Formula	Symmetry	Case	measured	Functional	Remark	Result
Y₃ScGa₄O₁₂	Pm	same cell size and shape as Y₃ScAl₄O₁₂	-	HSE	-	theoretical smallest direct gap 6.825 eV; shear modulus (Hill average) 112.6 GPa; Young's modulus (Hill average) 297.6 GPa; Poisson's ratio (Hill average) 0.322; longitudinal speed of sound in a polycrystal 8.100 km/s; transverse speed of sound in a polycrystal 4.148 km/s
LiLuPtGe	F4̄3m	same cell size and shape as LiLuNiGe	-	r²SCAN	-	Poisson's ratio (Hill average) 0.331; longitudinal speed of sound in a polycrystal 4.751 km/s; transverse speed of sound in a polycrystal 2.390 km/s; elastic Debye temperature 326.2 K
CsGeTaS₅	P1̄	+3.6% (001) biaxial strain	-	r²SCAN	-	theoretical smallest direct gap 1.556 eV
bcc metallic silver	-	+3.6% strain applied along the [001] axis	unstrained Ag (Fm-3m): volume 17.05 Å³/atom (293 K, diffraction)	r²SCAN+D3(BJ)	-	volume 16.9 Å³ per atom
CO2	R-3m	-	-	DFT-LDA	-	mean electron mass 1.15 electron masses
Ge₅SiC₄	Cm	-	-	GGA-PBEsol	-	lattice constant a 9.689 Å; lattice constant b 3.177 Å; lattice constant c 9.552 Å; density 5.215 g/cm³; mean distance to the nearest neighbour 1.901 Å; β of the conventional cell 108.0 °
VSnO₂	R3̄m	-	-	MACE-MPA-0 (machine-learned potential)	-	elastic constant C44 37.98 GPa; Poisson's ratio (Hill average) 0.317; longitudinal speed of sound in a polycrystal 5.628 km/s; transverse speed of sound in a polycrystal 2.916 km/s; elastic Debye temperature 402.1 K
ilmenite-type cadmium metastannate	-	-	a = 5.453, c = 14.96 Å (ilmenite, 298 K); CdSnO3 (perovskite type, Pnma): density 7.615 g/cm³ (X-ray cell volume)	GGA-PBEsol	-	density 7.097 g/cm³; mean distance to the nearest neighbour 2.095 Å; lattice constant a 5.493 Å; lattice constant c 14.99 Å; mean distance from the Cd site to its 6 nearest neighbours 2.344 Å
Cs₂NpBr₆	Fm3̄m	-	formation enthalpy -1682.3 kJ/mol (298.15 K)	MS-PBEl	doubtful: the cells may be in different spin or electronic states, so their differences needn't come from the stated change	energy of formation -1.54 eV per atom
SrCa₄MgSe₆	C2/m	-	-	DFT-LDA	-	theoretical band gap 2.03 eV
Zr₄C₂SO	R3̄m	-	-	DFT-LDA	doubtful: it includes the strain energy of another functional's geometry	energy of formation -1.74 eV per atom
Cs₃TaO₄	I4̄2m	-	-	rSCAN	-	hole mass (harmonic mean over directions) 2.606 m_e
Fe3Ni7	C2/m	+1.5% biaxial strain in the (001) plane	-	GGA-PBEsol	-	spin polarisation near the Fermi level -62.39 %; largest spin moment on one atom 2.854 μB; energy relative to the unstrained cell 5.689 meV/atom; mean in-plane stress, positive in tension 5.454 GPa
AgCu₂O₄	Imma	-0.5% (010) biaxial strain	-	PBEsol+DMFT	-	largest lasting moment of a d shell in the paramagnet 0.265 μB; largest instantaneous moment of a d shell 0.847 μB; mass enhancement of the quasiparticles 1.723
NiPt	Amm2	+1% uniaxial strain along [001]	-	GGA-PBEsol	-	volume 13.0 Å³ per atom
MgTiAg4	Cmmm	-	-	HSE	without LO-TO splitting	top optical phonon 248 cm⁻¹